Calculated properties

HSE06+D3 predicts that rhombohedral CoTiO3 (cobalt titanate) in R-3, No. 148 (remark: D3 may have made this false; in its own antiferromagnetic order) has a magnetic moment of 0.0 μB per atom.
PBE+D3 predicts that trirutile cobalt antimonate (remark: D3 may have made this false; in its own antiferromagnetic order) has a magnetic moment of 0.0 μB per atom.
r²SCAN0 predicts that hexagonal Ti2Ga in P6_3/mmc, No. 194 has a magnetic moment of 0.3 μB per atom.
r²SCAN+D3 gives hexagonal Cr2GaC (chromium gallium carbide) in P6_3/mmc, No. 194 (remark: in its own antiferromagnetic order) a magnetic moment of 0.0 μB per atom.
optB86b-vdW gives C15 GdFe2 a magnetic moment of 3.5 μB per atom. In experiments on it, the saturation moment per atom is 1.18 μB (C15 Laves phase).
HSE06+D3 predicts that delta-molybdenum mononitride in P6_3mc, No. 186 has a magnetic moment of 0.0 μB per atom.
revPBE+D3 predicts that Gd(NO3)(OH)2 in P21 (remark: in its own antiferromagnetic order) has a magnetic moment of 0.0 μB per atom.
revTPSS predicts that cubic Co2VGa in Fm-3m, No. 225 has a magnetic moment of 0.5 μB per atom. Experimentally, it has a saturation moment per atom of 0.49 μB.
r²SCAN gives FeSO4 in Pnma (remark: in its own antiferromagnetic order) a magnetic moment of 0.0 μB per atom.
MS2 predicts that monoclinic MnWO4 (manganese tungstate) in P2/c, No. 13 (remark: in its own antiferromagnetic order) has a magnetic moment of 0.0 μB per atom.
SCAN gives LaOs4Sb12 in Im-3 a magnetic moment of 0.0 μB per atom.
revTPSS predicts that cubic BaIrO3 (barium iridate) in Pm-3m, No. 221 has a magnetic moment of 0.0 μB per atom. Measurements on BaIrO3 (9-layer polytype, C2/m) find a saturation moment per atom of 0.006 μB (5 K, magnetisation).
BEEF-vdW predicts that β-iron monoboride (remark: in its own antiferromagnetic order) has a magnetic moment of 0.0 μB per atom. In experiments on it, the saturation moment per atom is 0.56 μB (FeB type, bulk magnetic measurements).
r²SCAN0 gives tetragonal GdRh2Si2 in I4/mmm, No. 139 (remark: in its own antiferromagnetic order) a magnetic moment of 0.0 μB per atom.
optB88-vdW gives L21-Ni2TiAl a magnetic moment of 0.0 μB per atom.
r²SCAN+D4 gives orthorhombic gadolinium manganite a magnetic moment of 0.6 μB per atom.
PBE+D3 gives pyrite-type manganese disulfide a magnetic moment of 0.3 μB per atom.
r²SCANh predicts that rhombohedral Sr3Cr2O8 in R-3m, No. 166 has a magnetic moment of 0.2 μB per atom. Experimentally, Sr3Cr2O8 (monoclinic, orbitally ordered, C2/c) has a saturation moment per atom of 0.1515 μB (single crystal, in a saturating field, 1.5 K, pulsed high-field magnetisation).
LDA predicts that A15 niobium-tin in Pm-3n, No. 223 has a magnetic moment of 0.0 μB per atom.
r²SCAN+D3 predicts that orthorhombic CeTe3 (cerium tritelluride) in Cmcm, No. 63 (remark: in its own antiferromagnetic order) has a magnetic moment of 0.0 μB per atom.
AM05 predicts that iron pyrite (FeS2) has a magnetic moment of 0.0 μB per atom.
HSE06+D3 predicts that orthorhombic YGa in Cmcm, No. 63 has a magnetic moment of 0.1 μB per atom.
B3LYP predicts that tetragonal iron telluride (remark: in its own antiferromagnetic order) has a magnetic moment of 0.0 μB per atom.
LAK gives half-Heusler TiCoSn a magnetic moment of 0.0 μB per atom. In experiments on it, the saturation moment per atom is 0.119 μB (C1_b half-Heusler).